Calculated properties

According to r2SCAN+rVV10, Mg2OsH4 in Cmcm has a volume per atom of 10.0 A^3/atom.

At the r2SCAN+rVV10 level, Rb₂CuTaSe₄ in #70 shows a volume per atom of 30.4 A^3/atom. As measured, Rb2CuTaSe4 (Fddd) has a volume of 31.01 Å³/atom (diffraction).

According to r2SCAN+rVV10, RbSnS₃ in #2 has a volume per atom of 28.1 A^3/atom.

At the r2SCAN+rVV10 level, Ca₄N₂S in #62 shows a volume per atom of 18.4 A^3/atom.

At the r²SCAN level, La3Ga5ZrO14 in P321 shows a volume per atom of 13.4 A^3/atom.

According to r²SCAN, PrFe₄B₄ in #86 (no spin) has a volume per atom of 10.4 A^3/atom.

According to r²SCAN, Li₂GeTeO₆ in #146 has a volume per atom of 10.4 A^3/atom.

According to r²SCAN, NaSi in #15 has a volume per atom of 23.7 A^3/atom. As measured, it has a volume of 24.23 Å³/atom (293 K, diffraction).

At the r²SCAN level, ZrTiSb in #139 shows a volume per atom of 20.7 A^3/atom.

According to r2SCAN+U, Mn₃Al₂Ge₃O₁₂ garnet has a volume per atom of 10.5 A^3/atom.

According to r²SCAN, Nb₃Fe₅Co₃Al in #156 has a volume per atom of 13.1 A^3/atom.

At the r²SCAN level, Fe14CoSi in Cmmm shows a volume per atom of 11.6 A^3/atom.

According to r²SCAN, Cs₂PtH₆ in #225 has a volume per atom of 20.1 A^3/atom.

At the r²SCAN level, Pd4Zn3Al in I4/mmm shows a volume per atom of 14.0 A^3/atom.

At the r2SCAN+rVV10 level, MgTe in F-43m shows a volume per atom of 33.4 A^3/atom. When MgTe (P63mc) is measured, the volume is 33.00 Å³/atom (diffraction).

At the r²SCAN level, CaBe2Ge2-type BaPt₂As₂ shows a volume per atom of 21.1 A^3/atom.